{"formula": "yttrium tantalate", "sg": "P2_1", "xc": "DFT (PBEsol)", "closest interatomic contact involving tantalum [Å]": 1.969}
{"formula": "Ta2GaC MAX phase", "case": "under biaxial strain of +2% in the (0001) plane", "xc": "DFT (r2SCAN)", "lattice parameter a [Å]": 3.170, "c-axis lattice parameter [Å]": 13.29, "crystal density [g cm⁻³]": 12.74, "nearest-neighbor distance averaged over all atoms [Å]": 2.343, "distance from carbon to the closest atom in its first coordination shell [Å]": 2.190, "d_max from C to its first coordination shell [Å]": 2.190, "experiment": "unstrained Ta2GaC (MAX phase, P63/mmc): a = 3.1, c = 13.57 Å; unstrained Ta2GaC (P63/mmc): density 13.05 g/cm³ (theoretical density from lattice parameters)"}
{"formula": "MnFe3PtNi", "sg": "Pmm2", "case": "under 2.5 GPa pressure", "xc": "DFT-LDA", "remark": "doubtful", "magnetic moment per atom [μB/atom]": 0.85}
{"formula": "cadmium(II) oxide", "sg": "Pm-3m", "case": "under 3 GPa pressure", "xc": "DFT (r2SCAN)", "atomic volume [A^3/atom]": 12.0, "experiment": "CdO (Fm-3m) at ambient pressure: volume 12.94 Å³/atom (diffraction)"}
{"formula": "BaZrTi2O7", "sg": "C2", "xc": "DFT (r2SCAN)", "calculated bandgap energy [eV]": 4.23}
{"formula": "NaLuTe2", "sg": "P-6m2", "xc": "DFT (r2SCAN)", "atomic volume [A^3/atom]": 30.6}
{"formula": "C10H6O6", "sg": "C2/c", "xc": "SOGGA11", "calculated bandgap energy [eV]": 2.47}
{"formula": "LiTaTe2", "sg": "P6_3/mmc", "xc": "DFT (r2SCAN)", "lowest optical-branch frequency at the BZ center (negative for an imaginary mode) [cm-1]": 31.13}
{"formula": "Fe8CoNi", "sg": "P3m1", "xc": "EAM (force field)", "elastic stiffness coefficient c44 [GPa]": 31.63, "Poisson's ratio (Hill)": 0.377, "longitudinal sound velocity v_l (polycrystalline) [km s⁻¹]": 4.418, "transverse acoustic velocity v_T in polycrystalline form [km s⁻¹]": 1.965, "Debye temperature (elastic) [K]": 290.9}
{"formula": "Sr6TaO8", "sg": "Fm-3m", "case": "under biaxial strain of -1% in the (001) plane", "xc": "MS-PBEl", "electronic DOS in a window of about ±0.4 eV centered on the Fermi energy [states/eV per atom]": 0.271, "E(ε) − E(0) [meV/atom]": 1.881, "⟨σ_∥⟩ (tension positive) [GPa]": -1.512}
{"formula": "Rh5Co", "sg": "P-3m1", "case": "(0001) biaxial strain, ε_∥ = +1%, ε_⊥ = 0", "xc": "DFT (r2SCAN)", "calculated bandgap energy [eV]": 0.00}
{"formula": "Pu2InSi", "sg": "P4/mmm", "xc": "DFT (r2SCAN)", "remark": "not the ground state", "E_f [eV atom⁻¹]": -0.47}
{"formula": "NbSe2", "sg": "Pa-3", "xc": "DFT-LDA", "electronic DOS in a window of about ±0.4 eV centered on the Fermi energy [states/eV per atom]": 1.090, "ΔE relative to 2H [meV/atom]": 442.9}
{"formula": "HfTi2Pt4Sb4", "sg": "Aem2", "xc": "DFT (PBEsol)", "remark": "doubtful: it relaxed to a cell whose proportions differ from the given one's by over 8%", "calculated bandgap energy [eV]": 0.70}
{"formula": "ordered BaZn3.5Cd0.5", "sg": "P-4m2", "case": "uniaxial strain ε = +2% along [110]", "xc": "DFT (PBEsol)", "electronic DOS in a window of about ±0.2 eV centered on the Fermi energy [states/eV per atom]": 0.714, "E(ε) − E(0) [meV/atom]": 0.475, "uniaxial stress (tension positive) [GPa]": 0.252}
{"formula": "RhCo4Ga5", "sg": "P4/mmm", "case": "+1% [001] uniaxial strain, lateral dimensions fixed", "xc": "BEEF-vdW", "magnetic moment per atom [μB/atom]": 0.08}